Simulation summary

Formula, Symmetry, Case, expt., Theory, Calculated bandgap [eV]
MgSiN2, P3m1, -, "MgSiN2 (wurtzite-type superstructure, orthorhombic, Pna21): band gap = 5.6 eV (powder, X-ray absorption and emission spectroscopy)", HSEsol, 2.69
cubic PbTiO3, -, "input space group Pmmm, No. 47", -, GGA-PBEsol, 1.58
2H-SiC, -, B4-type starting model, band gap = 3.2 eV (2H), PW91, 2.31
MgZn3S2Se2, P3m1, -, -, PBE+D3(BJ), 1.77